1. La4CoSi5O18 (space group Pm): r²SCAN (remark: the magnetic order is undecided) net magnetic moment μ 0.2 μB per atom
2. Ag24TeS7F8 (space group R3), (11-20) surface: r²SCAN surface energy γ 0.4 J/m²
3. Co7NiSi16 (space group Fm-3m), (331) surface, spin polarization neglected: GGA-PBEsol surface energy γ 1.9 J/m²
4. Cu3O2 (space group R-3m), (11-20) surface: the study of adsorption in BEEF-vdW (on RPBE's structures) Bayesian error estimate σ for the adsorption energy of hydrogen (BEEF-vdW) 0.22 eV
5. weberite-type La3TaO7, Y_Ta center: r²SCAN, against HSE06's band edges acceptor energy level EA measured from the top of the valence band 1.15 eV, depth of the defect's deepest level from the nearer band edge 1.15 eV
6. SrSc2Te4 (space group Pnma), (001) surface: r²SCAN+rVV10 surface energy γ 0.7 J/m²
7. CdGeTeO6 (space group P312): a hybrid's calculation of manganese's light (HSE06 ΔSCF on r²SCAN+U's structure, scaled to measurement) Mn²⁺ photoluminescence (PL) energy 2.361 eV
8. ScRh4Si2 (space group Pnma), (410) surface: RPBE H adsorption energy (RPBE) -0.88 eV, E_ads of CO (RPBE) -1.974 eV, difference in adsorption energy (H minus CO) calculated with the RPBE functional 1.10 eV
9. CeCrF6 (space group P312): r²SCAN+U mass per unit volume 4.22 g cm⁻³, E_hull (compound itself excluded from the hull) 66 meV per atom
10. Ni3Ge2 (space group R-3m): r²SCAN net magnetic moment μ 0.0 μB per atom
11. weberite-type Dy3TaO7 (space group C2221): r²SCAN formation enthalpy -3.7 eV atom⁻¹
12. La3ScO6 (space group Ia-3): the study of doping limits (r²SCAN, against HSE06's band edges) p-type pinning energy relative to the VBM 0.75 eV, n-type Fermi-level pinning position below the conduction band edge -0.03 eV